At the GAM level, a neutral P-on-Ru antisite in CeRu4P12 (Im-3) (34-atom cell, from the pure elements) (remark: doubtful) shows an energy of formation of 2.9 eV.

According to PET-MAD-S 1.6+D3(BJ) (machine-learned potential), Al2Ag2TeSe3 (C2) has a transverse wave speed cT in a polycrystalline solid of 1.787 km s⁻¹ and an elastic-constant Debye temperature TD of 203.3 K.

At the EAM (force field) level, the MoTa2Ti6(11-20) surface (P-3) (7.8 Å slab) (remark: doubtful) shows a surface energy per unit area of 1.6 J/m2.

According to AM05, a Ti-on-Co substitution in B2 cobalt monosilicide (doped with 25% titanium) has a N(E) within ~0.4 eV of EF of 0.743 states/eV per atom, a spin polarisation in the vicinity of the Fermi level of -10.61 %, a total spin magnetic moment of the cell of 0.834 μB and a largest local magnetic moment (spin contribution) of 0.298 μB.

At the DFT-PBEsol level, the NbTaHf2Ge2(100) surface (Immm) (3.8 Å slab) shows a N(E) within ~0.2 eV of EF of 1.466 states/eV per atom.

At the MACE-MPA-0 (machine-learned potential) level, CoSc2Si2 (P4/mbm) (remark: without LO-TO splitting) shows a highest-frequency Γ mode without LO–TO splitting of 336 cm-1.

At the PET-OMat-S (machine-learned potential) level, Ga2Al6N4SbAs3 (Cm) shows a maximum phonon frequency at Γ (simulation cell) of 739.5 cm-1.

At the DFT-PBEsol level, the Ni2FeMn(11-20) surface (R3m) (3.7 Å slab) shows a ⟨dNN⟩ of 2.363 Å, a film thickness t from the outermost nuclear positions of 2.955 Å and a shortest interatomic distance of 2.277 Å.

According to DFT (LDA), potassium hexahydridosilicate (P-3m1) has an orientationally averaged effective hole mass (harmonic average) of 0.850 m_e.

According to MS-B86bl, neutral Mg on the Sn site in SnGaMgN3 (Cc) (cell size N_atoms = 36) (remark: doubtful: the moment doesn't fit the electron count, so bands are partly filled on this k-mesh) has a total spin magnetic moment of the cell of 1.887 μB and a largest local magnetic moment (spin contribution) of 0.470 μB.

In the lab, undoped CaMoO4 (I41/a) shows a band gap of 3.87 eV (powder, optical band gap). At the HISS level, Sn substituting for Ca in scheelite-type CaMoO4 (I41/a) (1 in 4) shows a calculated largest eigenvalue gap in the neighborhood of the Fermi level of 3.758 eV and a calculated gap between the highest occupied and lowest unoccupied levels of 3.758 eV.

At the DFT (LDA) level, the (001) surface of low-temperature orthorhombic NaCN (Pmmn) (4.9 Å film) (remark: doubtful: it includes the strain energy of another functional's geometry) shows a surface energy per unit area of 0.6 J/m2.

At the EV93 level, the PtCo2Te6(11-20) surface (P-31m) (10.0 Å slab) shows a work function Φ of 4.5 eV.

According to hybrid DFT (HSE06), N substituting for O (4-fold site) in SrPuO4 (R-3m) (1 in 16) has a total spin magnetic moment of the cell of 7 μB.

According to DFT-PBEsol, a neutral C vacancy (site 2 of 2) in Ge2C (P21) (cell size N_atoms = 24) has a N(E) within ~0.4 eV of EF of 0.181 states/eV per atom.

At the DFT-PBEsol level, a neutral N interstitial in TiIr2In (I4/mmm) (32-atom cell) shows a N(E) within ~0.4 eV of EF of 0.359 states/eV per atom.